rhombohedral BiSbSeTe₂ (R3m, no. 160) was studied in LDA (remark: doubtful: it includes the strain energy of another functional's geometry), where its enthalpy of formation equals -0.20 eV/atom. Within PET-MAD-S 1.6 (machine-learned potential), Tl2SrPbI6 (C2/m) is found to have an enthalpy of formation of -1.28 eV/atom. Within AM05, orthorhombic ordered Ba₀.₇₅Sr₀.₂₅SnO₃ (Pmm2, no. 25) (remark: doubtful: it includes the strain energy of another functional's geometry) is found to have an enthalpy of formation of -2.20 eV/atom. Within GGA-PBEsol, baddeleyite-type TiO₂ (P2₁/c, no. 14) is found to have an enthalpy of formation of -3.13 eV/atom. Measurements on TiO2 (phase not stated) find a formation enthalpy of -944.7 kJ/mol (298 K). Within GGA-PBEsol, stage-1 LiC₆ (remark: doubtful: it includes the strain energy of another functional's geometry) is found to have an enthalpy of formation of -0.05 eV/atom. A 2D slab of rhombohedral BiYTe₃ (R3m, no. 160) (1L) was studied in GGA-PBE (remark: doubtful: it includes the strain energy of another functional's geometry), where its enthalpy of formation equals -0.79 eV/atom. trigonal ordered W₀.₂₅Mo₀.₇₅Se₀.₂₅Te₁.₇₅ (P3m1, no. 156) was studied in LDA (remark: doubtful: it includes the strain energy of another functional's geometry), where its enthalpy of formation equals -0.24 eV/atom. Li2TaNbO6 (C2) was studied in LDA (remark: doubtful: it includes the strain energy of another functional's geometry), where its enthalpy of formation equals -2.94 eV/atom. Within PBE+D3(BJ), monoclinic ordered BiSbSe₁.₅Te₁.₅ (Pm, no. 6) is found to have an enthalpy of formation of -0.25 eV/atom. orthorhombic ordered In₀.₄Ga₀.₆P₀.₄As₀.₆ (Imm2, no. 44) was studied in GGA-PBEsol, where its enthalpy of formation equals -0.26 eV/atom. Within GGA-PBE, tetragonal ordered YOBr₀.₂₅Cl₀.₇₅ (I4mm, no. 107) is found to have an enthalpy of formation of -3.07 eV/atom. monoclinic NbTi₅C₃N₃ (Cm, no. 8) was studied in r²SCAN, where its enthalpy of formation equals -1.45 eV/atom. tetragonal ordered SnZr₀.₅Ti₀.₅O₃ (P4mm, no. 99) was studied in LDA (remark: doubtful: it includes the strain energy of another functional's geometry), where its enthalpy of formation equals -2.67 eV/atom. Within PET-OMAD-S (machine-learned potential), a 2D slab of monoclinic Mo₂NbS₆ (Cm, no. 8) (1L) (remark: doubtful: it includes the strain energy of another functional's geometry) is found to have an enthalpy of formation of -1.03 eV/atom. Within PET-MAD-S 1.6 (machine-learned potential), In2Ga2AsN3 (Pm) is found to have an enthalpy of formation of -0.14 eV/atom. Within GGA-PBE, orthorhombic ordered Hf₀.₅Zr₀.₅O₂ (Pmmn, no. 59) (remark: doubtful: it includes the strain energy of another functional's geometry) is found to have an enthalpy of formation of -3.47 eV/atom. monoclinic Al₂Hf₆CN (C2/m, no. 12) was studied in GGA-PBEsol, where its enthalpy of formation equals -0.83 eV/atom. tetragonal ordered Sr₀.₅Ca₀.₅Te (P4/mmm, no. 123) was studied in r²SCAN, where its enthalpy of formation equals -1.96 eV/atom. Within PET-MAD-S 1.6 (machine-learned potential), rhombohedral ordered SnGe₀.₅Si₁.₅N₄ (R3m, no. 160) is found to have an enthalpy of formation of -0.44 eV/atom. Within GGA-PBE, trigonal VGaC₂ (P3m1, no. 156) (remark: doubtful: it includes the strain energy of another functional's geometry) is found to have an enthalpy of formation of 0.40 eV/atom. cubic AgNa₃F₄ (Pm3̄m, no. 221) was studied in GGA-PBEsol, where its enthalpy of formation equals -2.22 eV/atom. Within LDA, hexagonal FeMgB₄ (P6/mmm, no. 191) (remark: doubtful: it includes the strain energy of another functional's geometry) is found to have an enthalpy of formation of -0.06 eV/atom. monoclinic MoTe₂ (P2₁/m, no. 11) was studied in LDA (remark: doubtful: it includes the strain energy of another functional's geometry), where its enthalpy of formation equals -0.27 eV/atom. Experiment gives it a formation enthalpy of -84 kJ/mol (powder, 298.15 K, quoted from O'Hare and Hope). monoclinic GaAl₂In₃N₆ (Cm, no. 8) was studied in r²SCAN, where its enthalpy of formation equals -0.58 eV/atom. orthorhombic Mo₃TiCN (Imm2, no. 44) was studied in LDA (remark: doubtful: it includes the strain energy of another functional's geometry), where its enthalpy of formation equals -0.57 eV/atom. rhombohedral Cd₂SnPb₂S₅ (R3m, no. 160) was studied in MACE-MPA-0 (machine-learned potential), where its enthalpy of formation equals -0.49 eV/atom. Within rVV10, monoclinic Pt₃SnS₄Se₄ (P2/m, no. 10) is found to have an enthalpy of formation of -0.38 eV/atom. Within r²SCAN+SOC, α-MoB₂ (P6/mmm, no. 191) (remark: doubtful: it includes the strain energy of another functional's geometry) is found to have an enthalpy of formation of -0.27 eV/atom. In the lab, it shows a formation enthalpy of -96.2 kJ/mol (hexagonal, 298 K). Within RPBE+D3, monoclinic PbGe₅ (C2/m, no. 12) (remark: doubtful: it includes the strain energy of another functional's geometry) is found to have an enthalpy of formation of 0.16 eV/atom. rhombohedral WHfNa₂O₆ (R3̄, no. 148) was studied in GGA-PBE, where its enthalpy of formation equals -2.56 eV/atom. GaAl4N5 (R3m) was studied in GGA-PBE (remark: doubtful: it includes the strain energy of another functional's geometry), where its enthalpy of formation equals -1.32 eV/atom. NiPt3GeSi3 (Pm) was studied in GGA-PBEsol (remark: doubtful: it includes the strain energy of another functional's geometry), where its enthalpy of formation equals -0.62 eV/atom.